Zn2STe [P3m1], Sb substituting for Zn (site 1 of 8), 1 in 24; DFT (PBEsol) (remark: doubtful: the moment doesn't fit the electron count, so bands are partly filled on this k-mesh); net magnetic moment of the simulation cell (spin only): 0.873 Bohr magnetons; largest atomic spin magnetic moment: 0.240 Bohr magnetons
Ba$_{2}$Se$_{3}$(010) surface [Cmc2$_{1}$, no. 36], t$_{film}$ = 17.6 Å; DFT-LDA; electron affinity (EA): 2.53 eV
CuErSi [P6$_{3}$/mmc, no. 194]; DFT (PBEsol); spin polarization P close to the Fermi level: -76.38 %; largest atomic spin magnetic moment: 2.643 Bohr magnetons [measured: ordered moment = 9.1 μB (for Er, neutron powder diffraction)]
Ga$_{4}$ZnAu$_{3}$La$_{2}$ [P$\bar{4}$m2, no. 115], neutral La on the Au site ($\mathrm{La_{Au}}$) (4-fold site), supercell size: 30 atoms; HSE06 hybrid DFT; electronic DOS in a window of about ±0.4 eV centered on the Fermi energy: 0.358 states/eV per atom